Simulation summary

Within r2SCAN+rVV10, VZn$_3$Hg$_8$Se$_{12}$ (P1) is found to have a modulus of rigidity of 13 GPa and a tensile modulus of 35 GPa. Within DFT-r2SCAN, Ni$_5$SrAs$_3$ (Cmcm) is found to have a modulus of rigidity of 57 GPa and a tensile modulus of 149 GPa. Within r2SCAN+rVV10, Pd4AuIn (P4/mmm) is found to have a modulus of rigidity of 40 GPa and a tensile modulus of 111 GPa. Sn$_3$Mn$_5$ (P6$_3$/mcm) was studied in DFT-r2SCAN, where its modulus of rigidity equals 32 GPa and its tensile modulus equals 82 GPa. RuN2 (Pnnm) was studied in DFT-PBEsol, where its modulus of rigidity equals 187 GPa and its tensile modulus equals 472 GPa. Fe2SiO4 (Pnma) was studied in r2SCAN+U, where its modulus of rigidity equals 46 GPa and its tensile modulus equals 124 GPa. In experiments on Fe2SiO4 (Pnma), the shear modulus is 51 GPa (fayalite, 298 K, polycrystalline average) and the Young's modulus is 141 GPa (296 K, from the bulk modulus and Poisson's ratio measured by Chung). α-Ta$_2$C was studied in DFT (LDA), where its modulus of rigidity equals 145 GPa and its tensile modulus equals 371 GPa. LaNi4Ga6 (P-6m2) was studied in DFT-r2SCAN, where its modulus of rigidity equals 54 GPa and its tensile modulus equals 141 GPa. Within DFT-r2SCAN, BaCuScTe3 (Cmcm) (no spin) is found to have a modulus of rigidity of 23.2 GPa and a tensile modulus of 58.5 GPa. Within DFT-r2SCAN, In$_4$Cu$_3$Sr$_8$N$_5$ (Immm) is found to have a modulus of rigidity of 29 GPa and a tensile modulus of 74 GPa. Within DFT-r2SCAN, TiGeO$_4$ (I4$_1$md) is found to have a modulus of rigidity of 128 GPa and a tensile modulus of 326 GPa. Within r2SCAN+rVV10, Pr$_3$SeS$_2$ (P-3m1) is found to have a modulus of rigidity of 38 GPa and a tensile modulus of 99 GPa. Ta$_4$HfBa$_3$O$_{15}$ (P4/mbm) was studied in DFT-r2SCAN, where its modulus of rigidity equals 96 GPa and its tensile modulus equals 244 GPa. MgCu$_2$SiTeSe$_3$ (Cm) was studied in r2SCAN+rVV10, where its modulus of rigidity equals 25 GPa and its tensile modulus equals 66 GPa. Within DFT-r2SCAN, Ag2MgSiSe2S2 (C2) is found to have a modulus of rigidity of 16 GPa and a tensile modulus of 45 GPa. Within DFT-r2SCAN, OsCa$_{16}$Si$_7$O$_{32}$ (Cm) is found to have a modulus of rigidity of 49 GPa and a tensile modulus of 125 GPa.